Calculated properties

crystal; symmetry; system; functional; a-axis length [Å]; crystal density [g/cm^3]; nearest-neighbor distance averaged over all atoms [Å]; shortest center-to-vertex distance in the C coordination polyhedron [Å]; largest C–ligand distance in the first coordination shell [Å]; relative volume change [%]; observed
rock-salt TiC; Fm-3m; at 7.5 GPa; PBEsol; 4.255; 5.164; 2.127; 2.127; 2.127; -2.627; "TiC (Fm-3m) at ambient pressure: a = 4.32 Å; TiC (cubic, Fm-3m) at ambient pressure: density = 4.9 g/cm³"